Benchmark for Ba3BAsO3 (P63/mmc)

Lattice constant c: experiment: 13.606 Å (diffraction) | calculated: DFT-PBE 13.97 Å
Volume: experiment: 22.50 Å³/atom (diffraction) | calculated: DFT-PBE 23.4 Å³/atom; DFT-r2SCAN 23.06 Å³/atom; HSEsol 22.27 Å³/atom; MACE-MPA-0 (machine-learned potential) 23.16 Å³/atom; r2SCAN0 22.86 Å³/atom; r2SCAN+rVV10 22.68 Å³/atom
Lattice constant a: experiment: 5.528 Å (diffraction) | calculated: DFT-PBE 5.564 Å